{"compound": "La2YScS6", "space_group": "P21/c", "method": "r2SCAN", "mean electron mass [electron masses]": 1.50}
{"compound": "Ba3 Ge4 Ir4", "space_group": "I-43m", "method": "r2SCAN", "field gradient Vzz (Ba) [×10²¹ V/m²]": -29.6, "field gradient's asymmetry (Ba)": 0.00, "quadrupole coupling size (Ba) [MHz]": 169, "highest NQR line (Ba) [MHz]": 84.4, "field gradient Vzz (Ge) [×10²¹ V/m²]": -8.68, "field gradient's asymmetry (Ge)": 0.00}
{"compound": "As2 Ba1 Pt2", "space_group": "I4/mmm", "method": "r2SCAN", "volume [Å³ per atom]": 22}
{"compound": "Al3 Ca3 Cu1 Ge2", "space_group": "P-62m", "method": "r2SCAN", "bulk modulus [GPa]": 65}
{"compound": "Cs2 Sc2 Se6 Ti1", "space_group": "C2/m", "method": "r2SCAN+rVV10", "electron mass (along b) [m_e]": 0.95, "electron mass (at 4° from a) [m_e]": 1.3, "electron mass (at 4° from the normal to the ab plane) [m_e]": 5.5}
{"compound": "Br7 Mg2 Tl3", "space_group": "Cmmm", "method": "r2SCAN+rVV10", "distance to the next valence band [eV]": 0.06}
{"compound": "Bi(SO4)F", "space_group": "C2/m", "method": "r2SCAN", "mean Bader basin volume (Bi) [Å³]": 16.6, "mean Bader basin volume (S) [Å³]": 3.6, "mean Bader basin volume (O) [Å³]": 15.8, "mean Bader basin volume (F) [Å³]": 15.4}
{"compound": "Na3Sc3RuO8", "space_group": "R-3m", "method": "r2SCAN", "electron mass (in the ab plane) [m_e]": 11}
{"compound": "As3 Sr4", "space_group": "Pbam", "method": "r2SCAN+rVV10", "mean electron mass [electron masses]": 0.67}
{"compound": "B8 Ca1 H4 O15", "space_group": "P21", "method": "r2SCAN", "volume [Å³ per atom]": 10, "lab value": "volume = 10.31 Å³/atom (120 K, diffraction)"}
{"compound": "Au3 Ba1 Ga1", "space_group": "P4/nmm", "method": "r2SCAN", "reflectance (450 nm) [%]": 51, "reflectance (550 nm) [%]": 45, "reflectance (633 nm) [%]": 45, "reflectance (650 nm) [%]": 46}
{"compound": "B1 Mg1 Ni3", "space_group": "Pm-3m", "method": "r2SCAN", "volume [Å³ per atom]": 11}